CoFe3B4 (space group Pm, No. 6) / WC / magnetic moment 0.44 μB/atom
WMo3S8 (space group Pmm2) / rev-vdW-DF2 (remark: doubtful) / average electron effective mass 0.72 m_0
Rb2Ca2Cl5Br (space group Cmmm, No. 65) / PBEsol / heat of formation -2.25 eV atom⁻¹
CuBiSe2 (space group R3m, No. 160) / PBEsol / DOS within ~0.2 eV of EF 0.362 states/eV per atom / mean Fermi velocity ⟨vF⟩ 3.371 10⁵ m/s
HfZrVN3 (space group P3m1) / PBE (remark: doubtful) / average volume per atom 10.9 A^3/atom
ScVMo2 (space group P2/m, No. 10) / PBEsol / average volume per atom 15.7 A^3/atom
black As / LDA / average volume per atom 21.4 A^3/atom; vs experiment: volume 22.13 Å³/atom (diffraction)
2H-WTe2 (space group P63/mmc) / rev-vdW-DF2 / calculated Eg (direct) 1.004 eV
Ta2NbPSe10 (space group Pmm2) / SevenNet-l3i5 (machine-learned potential) / lowest zone-center optical phonon frequency (negative if imaginary) -78.31 cm⁻¹
Sr2ScNbO6 (space group Amm2), +3% biaxial strain in the (010) plane / HSEsol / calculated Eg (direct) 3.272 eV
CoIrNi2Ge4 (space group Pm) / PBE (remark: doubtful: it includes the strain energy of another functional's geometry) / heat of formation -0.27 eV atom⁻¹
InAlO3 (space group R3c), +1.5% biaxial strain in the (0001) plane, other dimensions held / PBE / strain-induced change in total energy 6.596 meV atom⁻¹ / avg. in-plane stress (+ = tension) 6.908 GPa
HfTa2W2C5 (space group Imm2, No. 44), +2.4% axial strain along [010] at fixed cross-section / r²SCAN / average nearest-neighbor distance 2.211 Å / shortest center-to-vertex distance in the W coordination polyhedron 2.192 Å / longest W bond length in the first coordination shell 2.284 Å
ZrTiO4 (space group Pmn21), +6.75% shear strain between [100] and [010] / r²SCAN / calculated VBM–CBM gap 3.79 eV; vs experiment: unstrained ZrTiO4 (alloy, Pbcn): band gap 3.65 eV (diffuse reflectance at room temperature)
Mg3ZnO4 (space group P4/mmm, No. 123) / r²SCAN / calculated VBM–CBM gap 3.20 eV
CsRbPb2Br6 (space group P4/mmm) / PBE / average electron effective mass 0.22 m_0
Ge2S3Se (space group P3m1) / PET-OMAD-S+D3(BJ) (machine-learned potential) / average volume per atom 18.7 A^3/atom
CuZr (space group Cm, No. 8), uniaxial [100] strain of +2.4% / r²SCAN / DOS within ~0.2 eV of EF 0.891 states/eV per atom
NaSb3O9 (space group P6/mmm, No. 191), biaxially strained by +1% in the (0001) plane / PBE / strain-induced change in total energy 3.025 meV atom⁻¹ / avg. in-plane stress (+ = tension) 3.248 GPa
K2PdAgF6 (space group Fm-3m, No. 225) / vdW-DF-cx / DOS within ~0.2 eV of EF 0.374 states/eV per atom
GaTaSe4 (space group Cmmm) / PBE / heat of formation -0.46 eV atom⁻¹
TaVSe5 (space group I4mm, No. 107), at 1.5 gigapascals / PBEsol / average volume per atom 35.0 A^3/atom
HfSi5N8 (space group I-4, No. 82), uniaxial [001] strain of +0.8% / PBEsol / lattice parameter a 6.655 Å / cell length c 6.637 Å / mass per unit volume 4.870 g/cm3 / average nearest-neighbor distance 1.759 Å / shortest center-to-vertex distance in the N coordination polyhedron 1.711 Å / longest N bond length in the first coordination shell 1.810 Å
InGaO3 (space group P63/mmc, No. 194) / PBE / heat of formation -1.71 eV atom⁻¹